SiGe (P-6m2), -0.5% biaxial strain in the (10-10) plane
functional: DFT (LDA)
cell volume per atom: 20 Å³ per atom

orthorhombic PtTiSi$_2$ (Pmn2$_1$, orthorhombic)
functional: DFT-PBE
cell volume per atom: 15 Å³ per atom

monoclinic ordered Mg$_{0.125}$Zn$_{0.875}$O (Pm, monoclinic)
functional: DFT-PBEsol
cell volume per atom: 12 Å³ per atom

monoclinic ordered PtGe$_{0.5}$Si$_{0.5}$ (Pm, monoclinic)
functional: PET-MAD-S 1.6 (machine-learned potential)
cell volume per atom: 16 Å³ per atom

tetragonal Ti$_2$ScRbO$_6$ (I-42m, tetragonal)
functional: DFT-r2SCAN
cell volume per atom: 11 Å³ per atom

HfSi (Cmmm)
functional: DFT-PBE
cell volume per atom: 18 Å³ per atom
experiment: HfSi (Pnma): volume = 16.97 Å³/atom (diffraction)

rock-salt VH (Fm-3m, cubic)
functional: MACE-MPA-0 (machine-learned potential)
cell volume per atom: 8 Å³ per atom

Ta2Nb3As5 (C2/m)
functional: DFT-r2SCAN
cell volume per atom: 19 Å³ per atom

BiAgCs$_2$Cl$_6$ double perovskite, ε$_{biax}$ = -2.4% in the (111) plane
functional: DFT-r2SCAN
cell volume per atom: 31 Å³ per atom
experiment: unstrained BiAgCs2Cl6 (Fm-3m): volume = 31.43 Å³/atom (293 K, diffraction)

tetragonal PbZrBa$_2$O$_6$ (P4/mmm, tetragonal), -1% [001] uniaxial strain
functional: DFT-r2SCAN
cell volume per atom: 15 Å³ per atom

R8 Ge
functional: GFN1-xTB (tight binding)
cell volume per atom: 22 Å³ per atom
experiment: Ge (Fd-3m): volume = 22.64 Å³/atom (298 K, diffraction)

AgSbF2Br2 (P4mm), +0.5% biaxial strain in the (001) plane
functional: DFT (LDA)
remark: doubtful: it relaxed to a cell whose proportions differ from the given one's by over 8%
cell volume per atom: 18 Å³ per atom

rhombohedral Mo$_2$As$_2$O (R-3m, rhombohedral), +3% [0001] uniaxial strain
functional: DFT-r2SCAN
cell volume per atom: 21 Å³ per atom

rhombohedral VNb$_2$Hf$_2$C$_5$ (R3m, rhombohedral)
functional: DFT-PBEsol
cell volume per atom: 11 Å³ per atom

monoclinic Sn$_4$CuAu$_2$Co (P2/m, monoclinic), -0.75% [001] uniaxial strain
functional: DFT-PBEsol
cell volume per atom: 19 Å³ per atom

monoclinic HfSi$_2$N$_4$ (Pm, monoclinic), at a pressure of 10 GPa
functional: DFT-PBEsol
cell volume per atom: 11 Å³ per atom